DFT results

Ba6Zn2MnHfMo2O18 (Immm, no. 71); DFT-r2SCAN; volume 13 Å^3/atom
B27 FeB; DFT-r2SCAN; volume 8 Å^3/atom [observed: volume = 8.23 Å³/atom (300 K, diffraction)]